| Crystal | Space group | Case | measured | Method | Remark | Calculated energy gap [eV] |
|---|---|---|---|---|---|---|
| Ga2CO | P-4m2 | - | - | HSE06 hybrid DFT | - | 1.7 |
| MgScCu$_{2}$ | Fm-3m, cubic | under biaxial strain of -1% in the (111) plane | - | DFT (PBEsol) | - | 0.0 |
| FeAl$_{3}$ | P4$_{2}$/mnm, tetragonal | at the lattice parameters of FeIn$_{3}$ | - | DFT-LDA | - | 0.5 |
| In$_{7}$AlN$_{4}$P$_{4}$ | P3m1, trigonal | - | - | HSE06 hybrid DFT | - | 0.0 |
| InCuAsO$_{4}$ | I-4, tetragonal | - | - | r2SCAN meta-GGA | doubtful: a missing or small moment may come from starting with too little spin, or none | 0.0 |
| TaAlN | P4/nmm, tetragonal | - | - | r2SCAN-L | - | 0.0 |
| La$_{2}$InGa$_{3}$Al$_{4}$ | Amm2, orthorhombic | - | - | rMS-RPBEl | - | 0.0 |
| Li$_{3}$RhO$_{4}$ | Cmmm, orthorhombic | ε$_{biax}$ = +2% in the (010) plane, all other strains zero | - | revPBE0 | - | 3.0 |
| Zr2TeSe | Imma | - | - | optB88-vdW | - | 0.0 |
| RbPbTlBr6 | P312 | - | - | HSE06 hybrid DFT | - | 2.4 |
| SiSe2 | Ibam | on the lattice of SiS2 | unstrained SiSe2 (phase not stated): band gap = 2.4 eV | HSE12s | - | 2.2 |
| SrTlClBr$_{2}$ | P2$_{1}$/m, monoclinic | - | - | evGW@r2SCAN | - | 6.0 |
| YAgSeTe | R-3m | - | - | PBE0+SOC | - | 2.7 |
| Ga$_{2}$PAs | P3m1, trigonal | sheared by +3.38% between the [11-20] and [1-100] axes | unstrained Ga2PAs (alloy, F-43m): band gap = 2.0 eV (300 K) | HSE06 hybrid DFT | - | 1.4 |
| Mg$_{3}$ZnO$_{4}$ | C2/m, monoclinic | - | - | HSE06 hybrid DFT | - | 5.1 |
| PtSi2 | Pnnm | - | - | vdW-DF3-opt2 | - | 0.0 |
| HfTaS3Se | P3m1, #156 | - | - | MN12-SX | - | 0.0 |
| La$_{4}$Zn | I4/mmm, tetragonal | - | - | vdW-DF3-opt1 | - | 0.0 |
| NiAs-type MgTe | P63/mmc | +4.5% shear strain between [1-100] and [11-20] | unstrained MgTe (F-43m): band gap = 3.6 eV | DSH | - | 1.7 |
| FrTlInCl3 | Cmmm | - | - | HSE06 hybrid DFT | - | 3.2 |
| Mg4ZnS5 | R3m | - | - | PBEsol0 | - | 4.4 |
| MgHgS$_{2}$ | R3m, rhombohedral | at the lattice parameters of MgCdS$_{2}$ | - | r2SCAN meta-GGA | - | 1.2 |
| PbZn$_{3}$Se$_{3}$Te | Pmm2, orthorhombic | - | - | HISS | - | 1.6 |
| Ir3Ru | Pm-3m | - | - | HSE12s | - | 0.0 |